At the PET-OMat-S (machine-learned potential) level, InMn₂Ni₄Sb in R3̄m, no. 166 (-0.5% (0001) biaxial strain) shows an energy difference ΔE with respect to the unstrained lattice of 0.566 meV/atom and an average in-plane stress (tensile positive) of -1.323 GPa.

According to DFT-r2SCAN, ZrFe6Ge6 in P6/mmm (+2.4% biaxial strain in the (11-20) plane) has a lattice parameter a of 5.143 Å, a c-axis lattice parameter of 8.356 Å, a mass per unit volume of 7.612 g/cc, a nearest-neighbor distance averaged over all atoms of 2.573 Å, a shortest Ge–neighbor distance in the first coordination shell of 2.545 Å and a longest Ge bond length in the first coordination shell of 2.860 Å. Measurements on unstrained ZrFe6Ge6 (P6/mmm) find a = 5.041, c = 8.027 Å (2 K, powder neutron diffraction).

According to DFT (LDA), Li2GaVO4 in C2/m has a magnetization M of 0.25 Bohr magnetons per atom.

At the DFT-PBE level, PbCdSSe in P3m1 shows a volume per atom of 32.8 A^3/atom.

At the rev-vdW-DF2 level, AlBN₂ in P6̄m2, no. 187 shows a volume per atom of 11.4 A^3/atom.

According to DFT (LDA), silver gallium oxide in P3m1, no. 156 has a mass per unit volume of 6.886 g/cc, a nearest-neighbor distance averaged over all atoms of 1.913 Å, a lattice parameter a of 3.090 Å, a c-axis lattice parameter of 6.113 Å and a ⟨dNN⟩ (Ag site, 4-fold coordination) of 2.257 Å.

At the DFT-PBE level, CCu₃V₃ in Fd3̄m, no. 227 shows a magnetization M of 0.00 Bohr magnetons per atom.

At the PET-OMat-S (machine-learned potential) level, BiCl₂N₂Sb in Cmmm, no. 65 (at a pressure of 4.5 GPa) shows a volume per atom of 19.2 A^3/atom.

At the SevenNet-l3i5 (machine-learned potential) level, HfO₈Ta₃ in Pmmm, no. 47 shows a G_VRH of 68.54 GPa and a VRH-averaged elastic modulus E of 187.8 GPa.

According to SevenNet-l3i5 (machine-learned potential), LiPtSi in F4̄3m, no. 216 has an incompressibility of 109 GPa.

At the DFT-PBEsol level, hexagonal diamond Si in P63/mmc (+1.5% biaxial strain in the (0001) plane) shows an εzz (z normal to the (0001) plane) of -0.515 %.

At the LDA (VWN) level, ZrNbC2 in R-3m shows a total DOS at the Fermi energy of 0.326 states/eV per atom and a Fermi velocity averaged over the Fermi surface of 6.797 10⁵ m/s.